Benchmark for A15 V3Pb

Lattice constant a: calculated: r2SCAN 4.991 Å; PBE 5.02 Å | lab: 4.937 Å (A15)
Band gap: calculated: LDA 0.00 eV; MS2 0.00 eV; LDA (VWN) 0.00 eV; AM05 0.00 eV; HISS 0.00 eV; PBE 0.00 eV; PBEsol+DMFT 0.00 eV; mBEEF 0.00 eV; rVV10 0.00 eV; WC 0.00 eV; r2SCAN 0.00 eV; rSCAN 0.00 eV; HSE06 0.00 eV; PBEsol 0.00 eV | lab: 0 eV (A15, a metal, no gap)
Volume: calculated: r2SCAN 15.54 Å³/atom; LDA 14.72 Å³/atom; PBEsol 15.22 Å³/atom; MACE-MPA-0 (machine-learned potential) 15.74 Å³/atom; PET-OMAD-S (machine-learned potential) 15.24 Å³/atom; rVV10 16.08 Å³/atom; PBE 15.82 Å³/atom; AM05 15.16 Å³/atom; mBEEF 15.45 Å³/atom; HISS 15.1 Å³/atom; BLYP 16.63 Å³/atom; MS2 15.33 Å³/atom; HSE06 15.29 Å³/atom; PET-OMat-S (machine-learned potential) 15.88 Å³/atom | lab: 15.04 Å³/atom (diffraction)